Within rVV10, a sheet of CdNiCl4 (space group C2/m) (1 layer) is found to have a maximum spin magnetic moment on a single atom of 1.478 Bohr magnetons. Within PBE+D3(BJ), a 2D sheet of Ge$_{2}$WCrTe$_{6}$ (space group R3) (2 layers) is found to have a maximum spin magnetic moment on a single atom of 2.833 Bohr magnetons. CaCoSi$_{2}$O$_{6}$ pyroxene was studied in PBEsol, where its maximum spin magnetic moment on a single atom equals 2.534 Bohr magnetons. In the lab, it shows an ordered moment of 3.3 μB (for Co, neutron powder diffraction). A 2D sheet of titanium trichloride was studied in PBE, where its maximum spin magnetic moment on a single atom equals 0.776 Bohr magnetons. Within PBE+U, NaCrS2 (space group P-3m1) is found to have a maximum spin magnetic moment on a single atom of 3.115 Bohr magnetons. In experiments on NaCrS2 (O3-type layered, rhombohedral, R-3m), the ordered moment is 3 μB (for Cr, quoted experimental value). spinel cobalt rhodite was studied in PBEsol, where its maximum spin magnetic moment on a single atom equals 2.202 Bohr magnetons. Experimentally, it has an ordered moment of 3.11 μB (for Co, at 4 K, by neutron diffraction, on a powder). BaSrCuO$_{3}$ (space group Pmmn) was studied in PBE (remark: doubtful), where its maximum spin magnetic moment on a single atom equals 0.120 Bohr magnetons. A (11$\bar{2}$0) slab of NiAs-type chromium monotelluride (4.0 Å film) was studied in r²SCAN, where its maximum spin magnetic moment on a single atom equals 3.928 Bohr magnetons. V$_\text{Si}^{×}$ (next to 1 Ge and 3 Sn) in ordered Si$_{0.5}$Ge$_{0.25}$Sn$_{0.25}$ (space group P3m1) (36-atom cell) was studied in PBEsol, where its maximum spin magnetic moment on a single atom equals 0.000 Bohr magnetons. CdFeBr$_{4}$ (space group C2/m) was studied in HSE06, where its maximum spin magnetic moment on a single atom equals 3.670 Bohr magnetons. Within PBE, a thin (110)-oriented layer of HfCoSi (about 8 Å thick (on the ordered crystal's own axes), with Fe for the outermost Co) is found to have a maximum spin magnetic moment on a single atom of 1.050 Bohr magnetons. Y$_{2}$TiNiO$_{6}$ (space group P2$_{1}$/c) was studied in RPBE, where its maximum spin magnetic moment on a single atom equals 1.539 Bohr magnetons. Within r²SCAN, LiVF$_{3}$ (space group R3c) is found to have a maximum spin magnetic moment on a single atom of 2.711 Bohr magnetons. Within PBEsol, NbTaTi$_{2}$O$_{8}$ (space group C2/m) is found to have a maximum spin magnetic moment on a single atom of 0.280 Bohr magnetons. V$_\text{P}^{×}$ (next to 3 B and 1 Ga) in GaBP$_{2}$ (space group R3m) (28-atom cell) was studied in PBEsol, where its maximum spin magnetic moment on a single atom equals 0.084 Bohr magnetons. Within PBE, erbium orthovanadate (space group I4$_{1}$/amd) is found to have a maximum spin magnetic moment on a single atom of 2.872 Bohr magnetons.